{"formula": "K₂CrSe₂", "sg": "Cmc2₁", "xc": "DFT-PBE", "volume per atom [Å³/atom]": 30}
{"formula": "MgV₂B₆", "sg": "P6/mmm", "xc": "DFT-PBE", "volume per atom [Å³/atom]": 8}
{"formula": "CsSb(PO₄)₂", "sg": "P3̄", "xc": "DFT-PBE", "volume per atom [Å³/atom]": 17, "observed": "volume 15.50 Å³/atom (293 K, diffraction)"}
{"formula": "KCrTi₂O₆", "sg": "C2/m", "xc": "r2SCAN+U", "volume per atom [Å³/atom]": 13}
{"formula": "MgMnGe", "sg": "P4/nmm", "xc": "r2SCAN+rVV10", "volume per atom [Å³/atom]": 17, "observed": "volume 17.21 Å³/atom (diffraction)"}
{"formula": "Fe₃AsH", "sg": "R3̄m", "xc": "DFT-r2SCAN", "volume per atom [Å³/atom]": 11}
{"formula": "Cs3TaS4", "sg": "I-43m", "xc": "DFT-PBE", "volume per atom [Å³/atom]": 39, "observed": "Cs3TaS4 (Pnma): volume 35.46 Å³/atom (153 K, diffraction)"}
{"formula": "BaMn(TeO₃)₂", "sg": "R3̄", "xc": "r2SCAN+U", "volume per atom [Å³/atom]": 17}
{"formula": "GdPt2Sn", "sg": "P63/mmc", "xc": "DFT-r2SCAN", "volume per atom [Å³/atom]": 20, "observed": "volume 20.15 Å³/atom (diffraction)"}
{"formula": "Tl₁₁InI₈", "sg": "P4", "xc": "DFT-PBE", "volume per atom [Å³/atom]": 44}
{"formula": "ErPdPb", "sg": "P-62m", "xc": "DFT-PBE", "volume per atom [Å³/atom]": 23}
{"formula": "LiMg₂₄Zr₄", "sg": "I4̄3m", "xc": "DFT-r2SCAN", "volume per atom [Å³/atom]": 22}
{"formula": "LuIr₅", "sg": "F4̄3m", "xc": "DFT-PBE", "volume per atom [Å³/atom]": 17}
{"formula": "Sc₃PS₂I₂", "sg": "Immm", "xc": "r2SCAN+rVV10", "volume per atom [Å³/atom]": 26}
{"formula": "RhIr₃PbB₄", "sg": "P1̄", "xc": "DFT-PBE", "volume per atom [Å³/atom]": 13}
{"formula": "FrSrSb", "sg": "P6₃/mmc", "xc": "r2SCAN+rVV10", "volume per atom [Å³/atom]": 40}
{"formula": "CsPdF4", "sg": "P4/mbm", "xc": "DFT-r2SCAN", "volume per atom [Å³/atom]": 17}
{"formula": "PbCuScS₃", "sg": "Cmcm", "xc": "DFT-r2SCAN", "volume per atom [Å³/atom]": 20}
{"formula": "FeVSiO5", "sg": "C2/c", "xc": "DFT-r2SCAN", "volume per atom [Å³/atom]": 11}
{"formula": "Sr₂ScSbO₆", "sg": "R3̄", "xc": "DFT-r2SCAN", "volume per atom [Å³/atom]": 13}
{"formula": "Li₂GeIrO₆", "sg": "R3", "xc": "DFT-r2SCAN", "volume per atom [Å³/atom]": 10}
{"formula": "ZrZn₂Al", "sg": "P4/mmm", "xc": "DFT-r2SCAN", "volume per atom [Å³/atom]": 17}
{"formula": "SrAuF", "sg": "P4/nmm", "xc": "DFT-r2SCAN", "volume per atom [Å³/atom]": 21}
{"formula": "BaAl2GeSi", "sg": "I4mm", "xc": "DFT-r2SCAN", "volume per atom [Å³/atom]": 23}